Simulation summary

compound	symmetry	measured	theory	volume per atom [Å³/atom]
Er2PbC	P63/mmc	-	DFT (r2SCAN)	22.0
Co2Ir	Cm	-	DFT (r2SCAN)	12.2
CuK5O2S	P4/mmm	-	r²SCAN+rVV10	25.9
Cd2SeTe2Zn	Imm2	-	r²SCAN+rVV10	30.1
AlN3Y4	P6_3/mmc	-	r²SCAN+rVV10	17.4
As3Be8Ge8NP12	C2	-	r²SCANh	17.1
CaGeNaPt2	Cc	-	DFT (r2SCAN)	20.4
Ge3SeTh4	I4/mmm	-	r²SCAN+rVV10	27.6
AsIr16Si15	Cm	-	DFT (r2SCAN)	14.3
BaNa2O7Ta2	I4/mmm	-	DFT (r2SCAN)	13.6
yttrium indium oxide	Pnma	YInO3 (P63cm): volume 13.86 Å³/atom (diffraction)	hybrid DFT (HSE06)	12.9
Ag2BaS4Si	I222	-	DFT (r2SCAN)	23.2
La2MgNiO6	R-3	-	hybrid DFT (HSE06)	11.3
antiperovskite Co3NZn	-	-	DFT (r2SCAN)	10.3
Sc2TiCo5B2	P4/mbm	-	DFT (PBEsol)	11.1
ordered Mg0.75Hg0.25Te	P-43m	-	DFT (r2SCAN)	34.2
AlB8NbSc2	P6/mmm	-	DFT (r2SCAN)	9.3
Ca7CdHf12O32	Cm	-	DFT (r2SCAN)	14.0
Cu3Pt5	R-3m	-	DFT (r2SCAN)	14.1
Sn5O2(PO4)2	P-1	-	DFT (r2SCAN)	17.5
BaP2Zn2	P-3m1	BaP2Zn2 (I4/mmm): volume 21.37 Å³/atom (diffraction)	DFT (r2SCAN)	22.1
AlGeRe	I4mm	-	DFT (r2SCAN)	14.2
Li3Mn3O10Ti2	C2/m	-	r²SCAN+U	10.5
Bi4Ce3Pd3	I-43d	-	r²SCAN+rVV10	25.3
Bi5Hg2In	Cm	-	r²SCAN+rVV10	29.7
Ti3Zn	P6_3/mmc	-	DFT (r2SCAN)	16.2
Ca4Al15	R-3m	-	DFT (r2SCAN)	19.8
PrThN2	P4/mmm	-	DFT (r2SCAN)	17.4
ordered Mg0.8Cd0.2Se	Cmc2_1	-	r²SCAN+rVV10	26.4
Al16Bi8PoSe31	P1	-	HSEsol	27.0
SrRh3Ge2	P6/mmm	-	r²SCAN+rVV10	17.4
ordered Hf0.375Zr0.625N	R-3m	-	DFT (LDA)	11.4